First-principles data

With r²SCAN, we obtain for orthorhombic Zr5Nb3Cd2Al4 [Pmm2, #25] a mean atomic volume of 19.1 Å^3/atom.
Calculations on tetragonal CuCd2InSe4 [I-4, #82] with r2SCAN+rVV10 yield a mean atomic volume of 26.2 Å^3/atom.
Experiment gives AlF3 (R-3c) a volume of 10.92 Å³/atom (diffraction). With r²SCAN, we obtain for AlF3 [Fd-3m] (no spin) a mean atomic volume of 14.0 Å^3/atom.
When LuRhIn (Pnma) is measured, the volume is 20.16 Å³/atom (diffraction). Calculations on orthorhombic LuRhIn [Pnma, #62] with GGA-PBE yield a mean atomic volume of 20.8 Å^3/atom.
Calculations on triclinic BaSi7P10 [P1, #1] with r²SCAN yield a mean atomic volume of 20.7 Å^3/atom.
Measurements on Ba2Nb5O9 (P4/mmm) find a volume of 13.29 Å³/atom (diffraction). Calculations on tetragonal Ba2Nb5O9 [P4/mmm, #123] with r²SCAN yield a mean atomic volume of 13.4 Å^3/atom.
Calculations on tetragonal Rb2CuF5 [P4/mmm, #123] with r²SCAN yield a mean atomic volume of 18.3 Å^3/atom.
With GGA-PBE, we obtain for trigonal Al2Nb6O11 [P-3m1, #164] a mean atomic volume of 11.9 Å^3/atom.
With r²SCAN, we obtain for rhombohedral La2Ni3Pb2 [R-3m, #166] a mean atomic volume of 22.2 Å^3/atom.
With r²SCAN, we obtain for rhombohedral NaBH4 [R3, #146] a mean atomic volume of 10.5 Å^3/atom.
With HSE, we obtain for monoclinic BeAlBO4 [Pc, #7] a mean atomic volume of 8.6 Å^3/atom.
With HSE06+D3, we obtain for rhombohedral NaCuBe2As2 [R-3m, #166] a mean atomic volume of 15.1 Å^3/atom.
Calculations on monoclinic BaBiTeS2 [P2_1/c, #14] with r2SCAN+rVV10 yield a mean atomic volume of 30.5 Å^3/atom.
Calculations on rhombohedral Mn4Fe3ZnC2 [R-3m, #166] with r²SCAN yield a mean atomic volume of 12.0 Å^3/atom.
With GGA-PBE, we obtain for cubic Li3Bi [Fm-3m, #225] a mean atomic volume of 19.0 Å^3/atom.
With GGA-PBE, we obtain for KScSe2 [R-3m] a mean atomic volume of 26.5 Å^3/atom.